DFT results

According to r²SCANh, In2Ga3AlSb6 [No. 156] has a calculated Eg of 0.43 eV.
At the HSEsol level, In3GaSb4 [No. 215] shows a calculated Eg of 0.00 eV.
According to B3PW91, MoSeTe [No. 186] (-0.5% biaxial strain in the (0001) plane) has a calculated Eg of 1.44 eV.
According to HSE, CaH12O6Cl2 [P321] has a calculated Eg of 6.68 eV.
At the HSE06@PBE level, TaNbO5 [No. 6] (at 8 GPa) shows a calculated Eg of 4.52 eV.
At the HSE06@PBE level, CaPbSn2O6 [P4/mmm] shows a calculated Eg of 3.41 eV.
According to HSEsol, Sc2GaAlO6 [R3] has a calculated Eg of 6.28 eV.
According to LAK, B2 AgZn (-1.5% biaxial strain in the (001) plane) has a calculated Eg of 0.00 eV. As measured, unstrained AgZn (phase not stated) has a band gap of 0 eV (metallic, no gap).
At the GGA-PBE level, NbMoCu3Al3 [No. 6] shows a calculated Eg of 0.00 eV.
At the GGA-PBE level, bismuth sodium titanate (NaBiTi2O6) [No. 12] shows a calculated Eg of 2.84 eV. Measurements on Na0.5Bi0.5TiO3 (alloy, R3c) find an optical gap of 3.03 eV (ceramic, direct-gap Tauc extrapolation, UV-visible Tauc plot).
At the GW (G₀W₀@PBE) level, GaAlN2 [No. 156] shows a calculated Eg of 3.89 eV.
At the GGA-PBEsol level, MgScYO4 [No. 39] (at 3 GPa) shows a calculated Eg of 3.58 eV.
At the GW (G₀W₀@PBE) level, 2H-tungsten diselenide (remark: doubtful) shows a calculated Eg of 1.57 eV. Experimentally, it has a band gap of 1.2 eV (n-type).
At the GGA-PBEsol level, La2OSe2 [Pnma] shows a calculated Eg of 1.61 eV.
At the HSE06@PBE level, antifluorite lithia (+2% biaxial strain in the (111) plane, other dimensions held) shows a calculated Eg of 6.56 eV. Measurements on unstrained Li2O (Fm-3m) find an optical gap of 6.6 eV (optical absorption).
At the HSEsol level, an atomically thin sheet of germanium monotelluride (GeTe) shows a calculated Eg of 0.86 eV.